Computed values

1. Ba$_2$ZnH$_6$ (space group I4/mmm): GGA-PBEsol calculated energy gap 1.46 eV
2. InGaAlN$_3$ (space group Cm), (010) in-plane biaxial strain of +2.4%, no out-of-plane cell relaxation: revPBE calculated energy gap 0.95 eV
3. Hf$_2$SnSiO$_8$ (space group Cmm2): HSE calculated energy gap 4.43 eV
4. Sb$_4$Al$_2$P$_3$As$_3$ (space group P3m1): r2SCAN0 calculated energy gap 0.00 eV
5. SnBi2Sb2Te7 (space group P-3m1), at 0.5 GPa: PW91 (remark: doubtful: the gap is so narrow that the bands may be crossed or inverted) calculated energy gap 0.11 eV
6. In$_3$GaAlN$_5$ (space group R3m): GGA-PBEsol (remark: doubtful: the gap is so narrow that the bands may be crossed or inverted) calculated energy gap 0.03 eV
7. AgBiSeTe (space group R3m): GGA-PBE calculated energy gap 0.57 eV
8. Fe5CoPtNi (space group P4/mmm), +1.6% uniaxial strain along [010], other dimensions held: GGA-PBEsol calculated energy gap 0.00 eV
9. zinc germanium nitride (space group R3m), (0001) in-plane biaxial strain of +1.6%, no out-of-plane cell relaxation: TASK calculated energy gap 0.00 eV; vs measured: unstrained ZnGeN2 (Pna21): band gap 3.3 eV (approximate value)
10. LaPTe$_3$ (space group P2$_1$/m), constrained to the LaAsTe$_3$ lattice: LDA calculated energy gap 0.00 eV
11. zinc telluride: PBE0 calculated energy gap 2.54 eV; vs measured: band gap 2.25 eV (sphalerite, at Γ)
12. LaYSc$_2$O$_6$ (space group P4/mmm): GGA-PBEsol calculated energy gap 2.53 eV
13. HfZr$_2$O$_6$ (space group P-3m1): SCAN calculated energy gap 3.97 eV
14. molybdenum disulphide, sheet, constrained to the MoSe$_2$ lattice: HSE calculated energy gap 1.43 eV
15. ordered Nb$_{0.5}$Ta$_{0.5}$O$_2$ (space group Pmn2$_1$): GGA-PBE calculated energy gap 0.00 eV
16. ordered Ti$_{0.5}$Hf$_{0.5}$O$_2$ (space group F-43m), under biaxial strain of +0.5% in the (001) plane: r²SCAN calculated energy gap 4.56 eV; vs measured: Ti0.5Hf0.5O2 (orthorhombic, Pbcn): optical gap 3.42 eV (nanostructure, nanocrystalline sputtered film, allowed indirect transition, optical transmission)
17. CuAu$_2$TeS$_3$I (space group Cm): PBE0 calculated energy gap 1.74 eV
18. ordered Sn$_{0.75}$Ge$_{0.25}$O$_2$ (space group Immm): HSE06@PBE calculated energy gap 2.72 eV
19. CuAlCl4 (space group P-42c), +4.5% shear strain between [001] and [110]: HSE calculated energy gap 4.50 eV; vs measured: unstrained CuAlCl4 (P-42c): optical gap 4.39 eV (powder, diffuse reflectance)
20. ordered Hf$_{0.5}$Ti$_{0.5}$W$_2$ (space group F-43m): GGA-PBE calculated energy gap 0.00 eV
21. titania (space group P4$_2$/nmc): HSE calculated energy gap 3.91 eV; vs measured: TiO2 (TiO2(B)): band gap 3.0 eV (n-type)
22. LiWO3 (space group R-3c), on the lattice of LiOsO3: r2SCAN+D3(BJ) calculated energy gap 0.00 eV
23. LuScSi$_2$O$_7$ (space group C2): HSEsol calculated energy gap 6.65 eV
24. TiTaSi$_4$ (space group F222), at a pressure of 12 GPa: GGA-PBE calculated energy gap 0.00 eV